DFT results

We ran r2SCAN on tetragonal Y₂Co₁₄B (yttrium cobalt boride) (P4₂/mnm, No. 136) and found that its K_0 is 156 GPa. Experimentally, Ir0.75Ru0.25 (alloy, Fm-3m) has a bulk modulus of 332 GPa (X-ray diffraction in a diamond anvil cell). When RuIr3 (R-3m) is calculated with r2SCAN, the K_0 is 370 GPa. When monoclinic AlCaGeN₃ (P2₁, No. 4) is calculated with r2SCAN+rVV10, the K_0 is 167 GPa. When trigonal CsSc₂S₃ (cesium scandium sulfide) (P-3m1, No. 164) is calculated with r2SCAN, the K_0 is 62 GPa. We ran r2SCAN on rhombohedral Zn-Al compound ZnAl₁₂ (R-3, No. 148) and found that its K_0 is 93 GPa. We ran r2SCAN+rVV10 on Pb2Sb3O9Br (P-3) and found that its K_0 is 50 GPa. When perovskite HfCaO₃ is calculated with r2SCAN+rVV10, the K_0 is 174 GPa. When LaYCu2O2Se2 (P4mm) is calculated with r2SCAN, the K_0 is 86 GPa. We ran r2SCAN+rVV10 on orthorhombic ordered Cd₀.₅Zn₀.₅SnN₂ (Pmn2₁, No. 31) and found that its K_0 is 146 GPa. We ran r2SCAN+rVV10 on monoclinic BiMnO₅ (bismuth manganese oxide) (C2/c, No. 15) and found that its K_0 is 35 GPa. We ran PBEsol on rhombohedral Ge₁₇Se₂ (R-3m, No. 166) and found that its K_0 is 64 GPa. When triclinic LiSc₁₂N₆H₁₁F₃₀ (P1, No. 1) is calculated with r2SCAN, the K_0 is 27 GPa.